DFT results

* cubic Co23Hf6 (No. 225): r2SCAN+rVV10 formation enthalpy -0.21 eV atom⁻¹
* monoclinic As2CrCuS6 (No. 5): hybrid DFT (HSE06) calculated bandgap 1.65 eV
* Ca2LaSnN (P4/mmm): DFT (r2SCAN) atomic volume 24.5 Å³ per atom
* trigonal NTi6 (No. 162), non-spin-polarized: DFT (r2SCAN) formation enthalpy -0.60 eV atom⁻¹
* orthorhombic Ir2MgY2 (No. 71), Vac_Y^{0} defect: DFT (r2SCAN) total magnetic moment difference (cell with one vacancy minus perfect cell) 0.00 Bohr magnetons
* orthorhombic BH6N (No. 36): r2SCAN+rVV10 incompressibility 13 GPa
* orthorhombic antiperovskite Ba3GeO: hybrid DFT (HSE06) calculated bandgap 0.58 eV [observed: band gap = 0.58 eV (orthorhombic inverse perovskite, ceramic, 300 K, diffuse reflectance)]
* tetragonal O48PRh8Sr16Ta7 (No. 87): r2SCANh magnetic moment per atom 0.00 μB/atom
* Ca2BiF2 (I4/mmm), (102) surface: DFT (r2SCAN) surface energy σ 0.57 J/m²
* orthorhombic In10O19Sn2 (No. 36): hybrid DFT (HSE06) magnetic moment per atom 0.00 μB/atom
* PaPt8 (I4/mmm): DFT (r2SCAN) formation enthalpy -0.56 eV atom⁻¹
* G-phase Mg6Ni16Si7: DFT (r2SCAN) D_calc 6.06 g/cc, E_compound − E_competing phases -59 meV per atom, E_coh 4.57 eV atom⁻¹, density of states at the Fermi level 0.58 per eV per atom